DFT results

BiSbGa2Te6 (space group Pm)
functional: vdW-DF-cx
density of states N(E) averaged over approximately EF ± 0.2 eV: 0.356 states/eV per atom

Hg3S2Se (space group Cm)
functional: SCAN
computed bandgap energy: 0.00 eV

NiZnInSb (space group P3m1), +1.5% biaxial strain in the (0001) plane
functional: PBE
density of states N(E) averaged over approximately EF ± 0.2 eV: 0.400 states/eV per atom
mean magnitude of the group velocity on the Fermi surface: 7.582 10⁵ m/s
E_strained − E_unstrained: 3.972 meV per atom
average of the two in-plane principal stresses (tension taken as positive): 2.101 GPa

MgSc6HfO12 (space group C2), -1.5% biaxial strain in the (001) plane
functional: PBE
remark: doubtful
hole conductivity effective mass (directional harmonic mean): 2.829 m₀

W2Re2SSe7 (space group P3m1)
functional: LDA
computed bandgap energy: 0.00 eV

GaAlB2N4 (space group P3m1)
functional: HSE06@PBE
computed bandgap energy: 1.32 eV

ordered AlP0.5Sb0.5 (space group R3m), at 6 GPa
functional: PET-OMat-S (machine-learned potential)
mean atomic volume: 23.2 Å3/atom

CdMnTe2 (space group P-3m1)
functional: PBE
net magnetic moment μ: 1.18 μB/atom

Pb5Si6 (space group C2/c), at 6 GPa
functional: TPSS
mean atomic volume: 22.0 Å3/atom

BP (space group Fmm2)
functional: rVV10
ρ: 2.042 g cm⁻³
mean NN distance: 1.861 Å
lattice parameter a: 3.227 Å
lattice parameter b: 7.551 Å
lattice parameter c: 5.578 Å
shortest interatomic distance involving B: 1.861 Å
experiment: BP (cubic, F-43m): density = 2.97 g/cm³ (theoretical density)

Ta3AlC2 MAX phase
functional: PBEsol
lattice parameter a: 3.078 Å
lattice parameter c: 19.14 Å
ρ: 12.56 g cm⁻³
mean NN distance: 2.292 Å
experiment: a = 3.09, c = 19.16 Å, density = 12.2 g/cm³ (theoretical density from lattice parameters)

WSiC2 (space group P-4m2)
functional: LDA
formation energy: 0.44 eV atom⁻¹

Sc2Ge2Te5 (space group P-3m1), -3% biaxial strain in the (0001) plane, other dimensions held
functional: rVV10
mean NN distance: 2.915 Å
shortest center-to-vertex distance in the Ge coordination polyhedron: 2.966 Å
first-shell Ge bond distance (max.): 2.990 Å

VS2, sheet, on the lattice of TaS2
functional: RPBE
maximum atom-resolved spin moment: 0.943 μ_B

Cr3SiO8 (space group Pmmm)
functional: PET-OMat-S (machine-learned potential)
G_VRH: 102.7 GPa
Young's modulus (Voigt–Reuss–Hill average): 265.7 GPa

PbAl2TiO6 (space group P-3m1)
functional: PBE+D3(BJ)
net magnetic moment μ: 0.03 μB/atom

PdNi (space group R-3m)
functional: MEAM (force field)
mean atomic volume: 13.2 Å3/atom

TaNbCo6Al4 (space group Pmm2)
functional: PBE
ρ: 7.955 g cm⁻³
mean NN distance: 2.541 Å
lattice parameter a: 2.959 Å
lattice parameter b: 5.878 Å
lattice parameter c: 8.825 Å
avg. NN distance at the Nb site (14 neighbors): 2.734 Å

AuPd3In4 (space group P3m1), on the lattice of AuCu3In4
functional: PBEsol
density of states N(E) averaged over approximately EF ± 0.2 eV: 0.333 states/eV per atom

alpha-Sn (space group Fd-3m)
functional: RPBE
mean atomic volume: 38.0 Å3/atom
experiment: volume = 34.19 Å³/atom (diffraction)

Sc2In3BN6 (space group Cm)
functional: WC
remark: doubtful: it includes the strain energy of another functional's geometry
formation energy: -0.75 eV atom⁻¹

AgCrSe2 (space group R3m), +0.5% biaxial strain in the (0001) plane
functional: PBE+U
mean atomic volume: 22.2 Å3/atom
experiment: unstrained AgCrSe2 (R3m): volume = 20.66 Å³/atom (4 K, diffraction)

CaTiO3 (space group Pm-3m), on the lattice of SrTiO3
functional: PBEsol
computed minimum direct band gap: 2.262 eV
experiment: unstrained CaTiO3 (orthorhombic perovskite, Pnma): smallest direct gap = 3.5 eV (Gamma-Gamma, approximate)

YZnGaO4 (space group R3m), -1.6% biaxial strain in the (10-10) plane
functional: PBEsol
E_strained − E_unstrained: 5.113 meV per atom
average of the two in-plane principal stresses (tension taken as positive): -3.869 GPa

MgGeN2 (space group P-6m2)
functional: PET-OMat-S (machine-learned potential)
bulk modulus K: 139 GPa

MgBi2TiO6 (space group R3), -1.6% biaxial strain in the (0001) plane
functional: LDA
effective mass of electrons: 0.88 m₀

Pb3ZrSn2O9 (space group Pmm2)
functional: vdW-DF
computed bandgap energy: 1.35 eV

NiAs-type MoN
functional: PBEsol
mean atomic volume: 9.8 Å3/atom
experiment: MoN (P63mc): volume = 10.01 Å³/atom (diffraction)

SnTeSe, 2D sheet
functional: PBEsol
mean NN distance: 2.789 Å
thickness excluding van der Waals radii: 3.662 Å
lattice parameter a: 3.868 Å
lattice parameter b: 6.853 Å
avg. NN distance at the Sn site (8 neighbors): 3.082 Å

BaNiAuGa2 (space group P4/nmm)
functional: PBE
net magnetic moment μ: 0.00 μB/atom

NiAg (space group R-3m)
functional: EAM (force field)
remark: without LO-TO splitting
highest optical phonon frequency at Γ: 225 1/cm

graphane (CH) (space group P-3m1), +1.5% shear strain between [11-20] and [1-100]
functional: PBE+D3(BJ)
remark: without LO-TO splitting
highest optical phonon frequency at Γ: 2913 1/cm